When Pt3Ni4 (Immm, no. 71) (spins alternating (110) planes) is calculated with r2SCAN, the volume is 12.8 A^3/atom. In the lab, TaNO (P21/c) at ambient pressure shows a volume of 10.66 Å³/atom (diffraction). We ran r²SCAN+SOC on beta-TaNO (at 5 GPa) and found that its volume is 10.5 A^3/atom.